| compound | symmetry | system | expt. | functional | remark | result |
|---|---|---|---|---|---|---|
| CoAu3Al4 | P-3m1, no. 164 | keeping the CoAu3Sn4 lattice | - | OFR2 | - | electronic density of states near the Fermi level (within about 0.2 eV) 0.596 states/eV per atom |
| Zn4NiMnGa2 | P4/mmm, no. 123 | - | - | DFT (LDA) | not the ground state | electronic density of states near the Fermi level (within about 0.2 eV) 0.590 states/eV per atom; spin polarization near EF -36.86 %; largest atomic spin magnetic moment 3.075 μ_B |
| NiIr2Se4 | C2/m, no. 12 | - | - | EV93 | - | electronic density of states near the Fermi level (within about 0.2 eV) 0.772 states/eV per atom |
| LuPd4 | I4/m, no. 87 | - | - | r2SCAN+rVV10 | - | electronic density of states near the Fermi level (within about 0.2 eV) 0.400 states/eV per atom |
| ZrAgGe | P4/nmm, no. 129 | - | - | BLYP | - | electronic density of states near the Fermi level (within about 0.2 eV) 0.455 states/eV per atom |
| TiTaCo3Cu | R3m | - | - | HISS | - | electronic density of states near the Fermi level (within about 0.2 eV) 0.550 states/eV per atom |
| BaIrSnO6 | P312 | - | - | revTPSS | doubtful: the run may have ended in a false, metastable or unconverged electronic or spin state | electronic density of states near the Fermi level (within about 0.2 eV) 1.008 states/eV per atom; largest atomic spin magnetic moment 0.000 μ_B |
| ZrAlNi6 | P4/mmm, no. 123 | - | - | r2SCAN+rVV10 | - | electronic density of states near the Fermi level (within about 0.2 eV) 0.783 states/eV per atom |
| Mn2Ni5Co | P3m1, no. 156 | - | - | DFT-PBEsol | - | electronic density of states near the Fermi level (within about 0.2 eV) 1.546 states/eV per atom; spin polarization near EF -19.55 %; largest atomic spin magnetic moment 1.037 μ_B |
| Cu5Sn | R32, no. 155 | [1-100], [0001] shear strain component = +1.5% | - | optB88-vdW | - | electronic density of states near the Fermi level (within about 0.2 eV) 0.278 states/eV per atom |
| Pd5Ag2As | I4/mmm | - | - | DFT-r2SCAN | - | electronic density of states near the Fermi level (within about 0.2 eV) 0.456 states/eV per atom |
| NpP | Fm-3m | - | ordered moment = 2.2 μB (for Np) | MS-PBEl | - | electronic density of states near the Fermi level (within about 0.2 eV) 3.362 states/eV per atom; average Fermi velocity 0.822 10⁵ m/s; spin polarization near EF 91.40 %; largest atomic spin magnetic moment 3.566 μ_B |
| CV2 | P-3m1, no. 164 | (11-20)-plane biaxial strain: +1% | - | SCAN | doubtful: the average over energy may be far from the value at the Fermi level itself, and can even change the other way | electronic density of states near the Fermi level (within about 0.2 eV) 0.416 states/eV per atom |
| lithium persulfide | F-43m, no. 216 | - | - | BEEF-vdW | - | electronic density of states near the Fermi level (within about 0.2 eV) 1.603 states/eV per atom; average Fermi velocity 2.510 10⁵ m/s; relative total energy (P63/mmc phase taken as zero) 592.1 meV atom⁻¹ |
| L12 TiPd3 | - | (111)-plane biaxial strain: -1% | - | AM05 | - | electronic density of states near the Fermi level (within about 0.2 eV) 0.584 states/eV per atom; average Fermi velocity 2.021 10⁵ m/s |
| Fe6AlSi | P4/mmm, no. 123 | - | - | r2SCAN-L | - | electronic density of states near the Fermi level (within about 0.2 eV) 0.426 states/eV per atom; spin polarization near EF -58.92 %; largest atomic spin magnetic moment 2.409 μ_B |
| Au4Bi3Sb | I4/mmm, no. 139 | - | - | DFT (LDA) | - | electronic density of states near the Fermi level (within about 0.2 eV) 0.502 states/eV per atom |
| TiCrN | P4/nmm | - | - | HSE03 | - | electronic density of states near the Fermi level (within about 0.2 eV) 0.430 states/eV per atom; Voigt–Reuss–Hill shear modulus 176.9 GPa; modulus of elasticity (Hill average) 441.2 GPa; c11 553.9 GPa; c12 162.6 GPa; c13 166.3 GPa |
| Sn3C2 | I-4m2, no. 119 | - | - | OFR2 | doubtful | electronic density of states near the Fermi level (within about 0.2 eV) 0.355 states/eV per atom |
| MnPtGe | P63/mmc, no. 194 | - | - | DFT-r2SCAN | - | electronic density of states near the Fermi level (within about 0.2 eV) 0.389 states/eV per atom; spin polarization near EF -3.11 %; Voigt–Reuss–Hill shear modulus 32.85 GPa; modulus of elasticity (Hill average) 90.77 GPa; c11 222.4 GPa; c12 154.9 GPa |
| Fe3Al2Si | P-3m1, no. 164 | - | - | WC | - | electronic density of states near the Fermi level (within about 0.2 eV) 1.017 states/eV per atom; largest atomic spin magnetic moment 0.000 μ_B |
| BaLuCuFeO5 | P4mm, no. 99 | -0.75% [110] uniaxial strain | - | DFT-PBEsol | not the ground state | electronic density of states near the Fermi level (within about 0.2 eV) 0.260 states/eV per atom; spin polarization near EF -18.02 %; largest atomic spin magnetic moment 3.406 μ_B; E_strain 0.618 meV atom⁻¹; uniaxial stress σ (positive in tension) -2.111 GPa |
| TiNiAgAl | F-43m | - | - | DFT-PBEsol | - | electronic density of states near the Fermi level (within about 0.2 eV) 0.543 states/eV per atom; average Fermi velocity 2.196 10⁵ m/s |
| W7Si | I4/mmm, no. 139 | keeping the Ta7Si lattice | - | DFT-r2SCAN | - | electronic density of states near the Fermi level (within about 0.2 eV) 0.529 states/eV per atom |